We ran HISS on Al4SiC4 (space group P63mc) and found that its band gap calculated with HISS is 2.37 eV and its calculated excess of the smallest direct bandgap over the fundamental bandgap at the HISS level is 0.79 eV. Experimentally, it has a band gap of 2.4 eV (hexagonal, single crystal, UV-Vis-NIR transmittance).